| crystal | symmetry | case | observed | theory | remark | result |
|---|---|---|---|---|---|---|
| TaNb₄ | No. 166 | with the lattice vectors of TaMo₄ | - | PBEsol | without LO-TO splitting | maximum zone-center phonon frequency (no LO-TO splitting) 238 cm^-1 |
| AgMnO2 | C2/m | - | - | HSE06 | not the ground state | volume per atom 12.7 Å³/atom |
| CaBiAlO₄ | No. 12 | - | - | PBEsol | - | formation enthalpy -2.30 eV atom⁻¹ |
| β-cristobalite silica | No. 122 | uniaxial strain ε = +1% along [100] | unstrained SiO2 (P3221): volume 12.55 Å³/atom (diffraction) | Tersoff (force field) | - | volume per atom 16.0 Å³/atom |
| NaLiCa₂SbP | No. 6 | - | - | HSEsol | - | computed band-gap energy 1.71 eV |
| SnTiS₂Se₂ | No. 156 | under an applied pressure of 4 GPa | - | LDA | - | volume per atom 19.9 Å³/atom |
| L10 ZnPt | - | - | - | HSE12 | - | density of states N(E) averaged over approximately EF ± 0.4 eV 0.172 states/eV per atom; frequency of the highest optical mode at Γ in the computed cell 196.8 cm^-1 |
| Pb₄Hg₂Se₂TeS₃ | No. 5 | - | - | PBEsol | - | volume per atom 27.2 Å³/atom |
| Pd2Cl5F3 | Cm | -3.6% biaxial strain in the (001) plane, other dimensions held | - | r²SCAN | - | strain energy 17.08 meV per atom; average in-plane stress (tensile positive) -4.366 GPa |
| RbBaHgSb | F-43m | - | - | vdW-DF3-opt2 | - | formation enthalpy -0.70 eV atom⁻¹ |
| TiVGe₂Si₂ | No. 5 | with the lattice vectors of TiNbGe₂Si₂ | - | PBEsol | - | room-temperature resistivity 21.4 uOhm cm |
| SrBi₂Al₂O₇ | No. 155 | - | - | MS-PBEl | - | computed band-gap energy 3.62 eV |
| PtAg | No. 166 | with the lattice vectors of PtPd | - | MACE-MPA-0 (machine-learned potential) | without LO-TO splitting | maximum zone-center phonon frequency (no LO-TO splitting) 216 cm^-1 |
| Cu₂Al₂SeSTe₂ | No. 5 | uniaxial strain ε = +3% along [010] | - | SevenNet-0+D3(BJ) (machine-learned potential) | - | volume per atom 23.1 Å³/atom |
| ilmenite-type MnGeO3 | R-3 | - | - | PBEsol+SOC | - | net magnetization 0.00 μ_B/atom |
| BaCo₂Ge₂ | No. 139 | - | a = 4.09, c = 11.78 Å | PBEsol | - | mass density 7.074 g/cc; average nearest-neighbour interatomic distance 2.509 Å; a 3.963 Å; length of lattice vector c 11.97 Å; mean Ba-site bond distance (CN = 16) 3.467 Å |